Calculated properties

Within PBEsol, wolframite nickel tungstate (-2.4% uniaxial strain along [001]) is found to have a maximum spin magnetic moment on a single atom of 1.506 μ_B, an E_strain of 4.765 meV atom⁻¹ and a uniaxial tensile stress (negative in compression) of -5.848 GPa. Measurements on unstrained NiWO4 (P2/c) find an ordered moment of 2.25 μB (single crystal, for Ni, single-crystal neutron diffraction).